- CdZnS2 (space group P-4m2), -0.5% biaxial strain in the (110) plane: WC computed lowest direct bandgap 1.197 eV
- MnBi$_2$Se$_2$Te$_2$ (space group R3m), (0001)-plane biaxial strain: +2%, cell clamped out of plane: rev-vdW-DF2 mean NN distance 2.913 angstrom, min. Te–1NN distance 2.946 angstrom, longest Te bond length in the first coordination shell 3.278 angstrom
- SiTeH$_2$ (space group P4/mmm): SCAN electronic DOS in a window of about ±0.2 eV centered on the Fermi energy 0.322 states/eV per atom
- A15 Nb$_3$Sb, (111) in-plane biaxial strain of -2%: PET-OMat-S (machine-learned potential) E(ε) − E(0) 10.83 meV per atom, direction-averaged in-plane stress σ$_{ip}$ (positive for tension) -4.898 GPa
- CsAsTe2 (space group P4/mbm): DFT-PBEsol atomic volume 36.7 Å³/atom
- LaFeO3 (space group R-3c): PET-OMat-S (machine-learned potential) atomic volume 12.5 Å³/atom; vs experiment: LaFeO3 (Pnma): volume 12.11 Å³/atom (diffraction)
- CdMn$_2$ZnTe$_4$ (space group Pm): DFT-PBE length of lattice vector a 7.778 angstrom, lattice parameter b 4.514 angstrom, cell parameter along the c axis 7.847 angstrom, crystal density 5.110 g/cm3, mean NN distance 2.731 angstrom, lattice parameter β (conventional cell) 109.7 deg
- InAlAsP (space group Pmm2), ε_[100] = -2%, uniaxial: DFT-PBEsol computed lowest direct bandgap 0.702 eV
- BiLaO$_3$ (space group R3c), pressurized to 5 GPa: DFT-PBEsol computed band gap 3.25 eV
- vacancy-ordered double perovskite Rb2SnCl6 (space group Fm-3m): DFT-r2SCAN atomic volume 29.1 Å³/atom; vs experiment: volume 28.94 Å³/atom (diffraction)
- KOs$_2$S$_6$ (space group Fd-3m): DFT-PBE formation energy -0.09 eV/atom
- GaB$_3$N$_3$As (space group Pmm2): MACE-MPA-0+D3(BJ) (machine-learned potential) atomic volume 12.3 Å³/atom
- Mg$_3$ZnO$_4$ (space group P3m1), (11-20) in-plane biaxial strain of +1.5%: PBE0 computed lowest direct bandgap 4.528 eV
- Sc$_2$Pt$_8$SnSb (space group R3m), pressurized to 3 GPa: DFT-PBEsol (remark: doubtful: the average over energy may be far from the value at the Fermi level itself, and can even change the other way) electronic DOS in a window of about ±0.4 eV centered on the Fermi energy 0.464 states/eV per atom
- TaWTiN$_3$ (space group P-6): DFT-PBEsol computed band gap 0.00 eV
- Sc$_2$LuAlO$_6$ (space group R3): DFT-HSE06 computed band gap 6.51 eV